| formula | space group | system | method | remark | top optical phonon [cm⁻¹] | measured |
|---|---|---|---|---|---|---|
| WMo3Co4 | P-6m2 | - | MACE-MPA-0 (machine-learned potential) | without LO-TO splitting | 209 | - |
| NaCl-type CsCl | - | P = 1 GPa | PET-MAD-S 1.6+D3(BJ) (machine-learned potential) | without LO-TO splitting | 122 | CsCl (Pm-3m): highest zone-centre phonon 101 cm⁻¹ (film, far-infrared transmission) |
| CoAg | P-6m2 | - | MACE-MPA-0 (machine-learned potential) | without LO-TO splitting | 189 | - |
| rock-salt AgF | - | - | PBE+D4 | doubtful; without LO-TO splitting | 175 | zone-centre TO phonon 5.1 THz, or 170 cm⁻¹ (NaCl structure) |
| Hf2Mo3N5 | R-3m | - | PET-OMAD-S (machine-learned potential) | without LO-TO splitting | 549 | - |
| Hg2MgSTe2 | Imm2 | -1% uniaxial strain along [100] | MACE-MPA-0 (machine-learned potential) | without LO-TO splitting | 274 | - |
| Zr2VN3 | P-6m2 | - | PET-MAD-S 1.6 (machine-learned potential) | without LO-TO splitting | 628 | - |
| alpha-cristobalite SiO2 | - | - | r²SCAN | without LO-TO splitting | 1199 | highest zone-centre phonon 1196 cm⁻¹ (powder, infrared spectroscopy) |
| Janus SnSSe | P3m1 | - | PBE+D3(BJ) | without LO-TO splitting | 307 | - |
| Cd2HgS3 | P3m1 | (0001) plane strained biaxially by -1% | GGA-PBE | without LO-TO splitting | 280 | - |
| WSe3 | P-421m | - | PET-OMAD-S (machine-learned potential) | doubtful: it relaxed to a cell whose proportions differ from the given one's by over 8%; without LO-TO splitting | 346 | - |
| HfZrNb2O8 | Pmm2 | - | PET-OMat-S (machine-learned potential) | without LO-TO splitting | 648 | - |
| Pb2ZrSnO6 | P4/mmm | - | MACE-MPA-0 (machine-learned potential) | without LO-TO splitting | 710 | - |
| HfSiO4 | P-4m2 | lattice fixed to that of HfTiO4 | MACE-MPA-0 (machine-learned potential) | without LO-TO splitting | 703 | unstrained HfSiO4 (I41/amd): highest zone-centre phonon 1018 cm⁻¹ (Raman spectroscopy) |
| ThIr2Si2 | P4/nmm | (001) plane strained biaxially by -1.5% | GGA-PBEsol | without LO-TO splitting | 439 | - |
| Sc2PCl3 | P4/mmm | - | GGA-PBEsol | without LO-TO splitting | 296 | - |